Task: estimate the HSE12 result for L12-ordered CoNi3.
Answer: calculated VBM–CBM gap 0.0 eV

Task: estimate the PBEsol result for wurtzite AlN.
Answer: Hill-averaged shear modulus GH 119.7 GPa, Hill Young's modulus EH 300.0 GPa, second-order elastic constant C11 381.1 GPa, second-order elastic constant C12 137.7 GPa, second-order elastic constant C13 107.4 GPa and second-order elastic constant C33 355.6 GPa
In experiments on it, the shear modulus is 130 GPa (polycrystal, ultrasonic), the Young's modulus is 340 GPa (ceramic, 98% AlN), the C11 is 410 GPa, the C12 is 148.5 GPa (single crystal, 300 K), the C13 is 100 GPa (wurtzite, 300 K) and the C33 is 390 GPa (wurtzite, 300 K).

Task: estimate the HISS result for OSe2VY [C2/m] (at 2.5 GPa) (remark: doubtful).
Answer: calculated VBM–CBM gap 0.7 eV

Task: estimate the PBEsol result for Au2BaCu3 [P6/mmm].
Answer: bulk modulus B0 95 GPa

Q: What does CHGNet 0.3.0 (machine-learned potential) give for Al2Mn5 [C2/m] (at 6 GPa)?
A: The volume is 11 Å3/atom.

Task: estimate the DD-RSH-CAM result for Ag4S7Te [P1] (+2.4% biaxial strain in the (001) plane).
Answer: calculated Eg (direct) 2.758 eV

Task: estimate the r2SCAN result for ScInN2 [I41/amd].
Answer: bulk modulus B0 197 GPa

Task: estimate the r2SCAN result for Al3CuTi2 [P2/m].
Answer: electronic density of states near the Fermi level (within about 0.4 eV) 0.489 states/eV per atom and highest zone-center phonon frequency of the computed cell 395.8 cm⁻¹

Q: What does PBEsol give for Al2BeSeTe3 [P1] (-1.5% uniaxial strain along [100])?
A: The elastic strain energy is 0.763 meV/atom and the axial stress under uniaxial loading (tensile positive) is -0.602 GPa.

Q: What does PBEsol give for GaInMg4N8P2 [Pm]?
A: The frequency of the lowest Γ-point optical mode (negative values denote imaginary frequencies) is 120.5 cm⁻¹, the mean high-frequency relative permittivity is 4.918 and the zero-frequency electronic refractive index (directional average) is 2.218.

Q: What does r2SCAN give for HfNSc2Zn [P4/mmm]?
A: The ρ0 × λ (∥ c) is 15.04 10⁻¹⁶ Ω m².

Task: estimate the PBEsol result for Ag2InGaSe4 [I-4] (remark: doubtful: the gap is so narrow that the bands may be crossed or inverted).
Answer: calculated VBM–CBM gap 0.0 eV
As measured, AgGa0.5In0.5Se2 (alloy, I-42d) has a band gap of 1.4 eV (optical transmission edge).

Q: What does r2SCAN give for GeNiPtSi [Pmm2] (at 2.5 GPa)?
A: The distance from Pt to its farthest first-shell neighbor is 2.846 angstrom and the dilatation ΔV/V is -1.576 %.

Q: What does r2SCAN+rVV10 give for Cl4OOsTl [C2/m] (+3% biaxial strain in the (100) plane)?
A: The electronic density of states near the Fermi level (within about 0.2 eV) is 0.513 states/eV per atom, the elastic strain energy is 19.70 meV/atom and the mean in-plane stress (negative in compression) is 4.536 GPa.

Task: estimate the PBEsol result for LaPSSc [R3m] (on the lattice of LaYPS).
Answer: phonon resistivity ρph perpendicular to c at room temperature 22.63 μΩ·cm, ρph(300 K) along c 21.35 μΩ·cm, electron-phonon coupling strength λ 0.300 and electronic mean free path ℓ at room temperature 8.083 nm

Task: estimate the PBEsol+DMFT result for TiCo2Ga [Fm-3m].
Answer: largest long-lived d-shell local moment in the paramagnetic state 0.380 μ_B, max. d-shell μ_inst 1.577 μ_B and quasiparticle mass renormalisation 1.718

Task: estimate the PET-OMAD-S (machine-learned potential) result for Ba2O6PdZr [Fm-3m].
Answer: volume 14 Å3/atom

Task: estimate the optB88-vdW result for S2Se3Sn5 [R-3m].
Answer: calculated VBM–CBM gap 0.0 eV

Q: What does r2SCAN give for Ba4CuPt2Sb4Zn [Imm2] (remark: without LO-TO splitting)?
A: The top zone-centre optical mode is 182 cm⁻¹.

Q: What does MACE-MPA-0 (machine-learned potential) give for Hf2Nb2CN3 [Cmmm] (remark: without LO-TO splitting)?
A: The top zone-centre optical mode is 564 cm⁻¹.

Q: What does r2SCAN-L give for Ba2O4Sn [Pbam]?
A: The calculated VBM–CBM gap is 2.3 eV.

Q: What does vdW-DF2 give for CdPbTe2 [R3m]?
A: The heat of formation is -0.4 eV atom⁻¹.

Task: estimate the PBEsol result for S2Sb3 [R-3m] (remark: without LO-TO splitting).
Answer: top zone-centre optical mode 220 cm⁻¹

Q: What does HSE06 give for Al3Cu3NbTa [P4mm]?
A: The volume is 15 Å3/atom.